CsRbP2S6 in Pmmn by DFT-HSE06 => calculated electronic band gap 2.92 eV
alpha-MoSi$_{2}$ in I4/mmm, #139 by DFT-r2SCAN => ΔE$_{f}$ -0.47 eV atom⁻¹ [expt.: formation enthalpy = -132 kJ/mol (298 K, Knudsen effusion)]
Pr$_{3}$SbSe$_{3}$ in C2, #5 by r²SCAN+rVV10 (remark: 4f moments left out) => net spin moment 0.00 μB per atom
BaCu$_{5}$Si$_{3}$ in Cmcm, #63 by DFT-r2SCAN => net spin moment 0.00 μB per atom
SiO$_{2}$ in Ibam, #72 by DFT-r2SCAN => net spin moment 0.00 μB per atom
Sr13Nd3Al8Ta8O48 in I-4 by DFT-r2SCAN (remark: 4f moments left out) => largest site-resolved magnetic moment 0.14 μB, saturation magnetisation μ_0M_s 0.03 T, absolute value of the spin polarization at E$_{F}$ 47 %
Co$_{7}$PtAs$_{16}$O$_{48}$ in C2/m, #12 by r²SCAN+U (remark: the magnetic order is undecided) => largest site-resolved magnetic moment 2.67 μB, saturation magnetisation μ_0M_s 0.05 T, E(lowest non-FM order) − E(FM) -5 meV per magnetic atom
Al32SbN31 in P-43m by DFT-r2SCAN => mass density 3.40 g/cc, ΔE vs. competing phases 127 meV atom⁻¹, cohesive energy (E$_{coh}$) 5.62 eV atom⁻¹